1. SnAgGe (F-43m, No. 216): LDA (remark: without LO-TO splitting) highest-frequency Γ mode without LO–TO splitting 140 cm^-1
2. AlB3P4 (R3m, No. 160): PBEsol (remark: without LO-TO splitting) highest-frequency Γ mode without LO–TO splitting 769 cm^-1
3. CdSb2 (I4_122, No. 98), biaxial ε∥ = +0.75%, (110) plane: MACE-MPA-0 (machine-learned potential) (remark: without LO-TO splitting) highest-frequency Γ mode without LO–TO splitting 152 cm^-1
4. Rh2AuGe (P4/mmm, No. 123), lattice parameters set to Rh2CuGe values: r2SCAN (remark: without LO-TO splitting) highest-frequency Γ mode without LO–TO splitting 306 cm^-1
5. TiSnTe4 (I-4): r2SCAN (remark: without LO-TO splitting) highest-frequency Γ mode without LO–TO splitting 287 cm^-1
6. Al5P4As (Imm2): PET-MAD-S 1.6 (machine-learned potential) (remark: without LO-TO splitting) highest-frequency Γ mode without LO–TO splitting 453 cm^-1
7. InGaN2 (P3m1, No. 156), under uniaxial strain of -1% in the [0001] direction: PBEsol (remark: without LO-TO splitting) highest-frequency Γ mode without LO–TO splitting 653 cm^-1
8. SrY3Zn2 (P4/mmm, No. 123): PBEsol (remark: without LO-TO splitting) highest-frequency Γ mode without LO–TO splitting 147 cm^-1
9. Ca3AlN (Pm-3m, No. 221): HSE06 (remark: without LO-TO splitting) highest-frequency Γ mode without LO–TO splitting 294 cm^-1
10. Te (P3121), +1.5% shear strain between [0001] and [1-100]: vdW-DF3-opt1 (remark: doubtful: it relaxed to a cell whose proportions differ from the given one's by over 8%; without LO-TO splitting) highest-frequency Γ mode without LO–TO splitting 126 cm^-1; vs experiment: unstrained Te (P3221): highest zone-centre phonon = 141 cm⁻¹ (Raman at room temperature)
11. In4Al3P6As (Cm, No. 8), lattice parameters set to In4Al3P6Sb values: r2SCAN (remark: without LO-TO splitting) highest-frequency Γ mode without LO–TO splitting 419 cm^-1
12. Sn2Ge4SiC (Fmm2), +2.4% uniaxial strain along [001]: GFN1-xTB (tight binding) (remark: without LO-TO splitting) highest-frequency Γ mode without LO–TO splitting 499 cm^-1
13. PbCdSSe (C2/m): PBEsol (remark: without LO-TO splitting) highest-frequency Γ mode without LO–TO splitting 207 cm^-1
14. CaGaP (P4/nmm): PBEsol (remark: without LO-TO splitting) highest-frequency Γ mode without LO–TO splitting 361 cm^-1
15. Sr2RhAg (P4/mmm, No. 123): PET-OMAD-S (machine-learned potential) (remark: without LO-TO splitting) highest-frequency Γ mode without LO–TO splitting 148 cm^-1
16. MnFeF6 (R-3, No. 148): PBEsol (remark: not the ground state; without LO-TO splitting) highest-frequency Γ mode without LO–TO splitting 525 cm^-1